Simulation summary

Q: What does DFT (PBEsol) give for Ba2HFI2 (space group P-4m2) (+0.8% uniaxial strain along [110])?
A: The atomic volume is 27.6 Å³ per atom.

Task: estimate the GAM result for hexagonal Zr2In (space group #194).
Answer: atomic volume 22.9 Å³ per atom

Q: What does DFT (PBEsol) give for monoclinic MgPb2SnSe4 (space group #12) (under an applied pressure of 2 GPa)?
A: The atomic volume is 25.1 Å³ per atom.

Q: What does BLYP give for orthorhombic La2Cu (space group #58)?
A: The atomic volume is 34.2 Å³ per atom.

Q: What does DFT (PBEsol) give for MgTe (space group F-43m)?
A: The atomic volume is 33.4 Å³ per atom.
In the lab, MgTe (P63mc) shows a volume of 33.00 Å³/atom (diffraction).

Task: estimate the DFT (r2SCAN) result for trigonal Ni2Ga2Si (space group #164).
Answer: atomic volume 13.0 Å³ per atom

Q: What does DFT (PBEsol) give for Rh2CuNi3 (space group Cmmm)?
A: The atomic volume is 11.7 Å³ per atom.

Q: What does r²SCAN+D3(BJ) give for tetragonal HgF (dimercury difluoride) (space group #139)?
A: The atomic volume is 18.1 Å³ per atom.
When it is measured, the volume is 18.25 Å³/atom (diffraction).

Q: What does optB88-vdW give for cubic CrCo2Al (space group #225) ((001) biaxial strain, ε = +1%)?
A: The atomic volume is 11.6 Å³ per atom.

Task: estimate the MACE-MPA-0 (machine-learned potential) result for hexagonal CaPt3B (space group #187).
Answer: atomic volume 15.8 Å³ per atom

Task: estimate the r²SCAN+SOC result for orthorhombic CaPd3Au2 (space group #65).
Answer: atomic volume 18.9 Å³ per atom

Q: What does OFR2 give for ScCo2Sn (space group Fm-3m)?
A: The atomic volume is 14.4 Å³ per atom.
Experimentally, it has a volume of 14.81 Å³/atom (diffraction).

Q: What does DFT (r2SCAN) give for orthorhombic ScZrIr2 (space group #65)?
A: The atomic volume is 17.2 Å³ per atom.

Task: estimate the DFT (r2SCAN) result for orthorhombic Zr3MoW2Si3 (space group #38).
Answer: atomic volume 16.8 Å³ per atom

Task: estimate the r²SCAN+SOC result for rhombohedral La2PtAl3 (space group #166) (under an applied pressure of 0.5 GPa).
Answer: atomic volume 21.0 Å³ per atom

Q: What does r²SCAN+rVV10 give for Sn3Zn2SeSTe3 (space group Cm)?
A: The atomic volume is 29.8 Å³ per atom.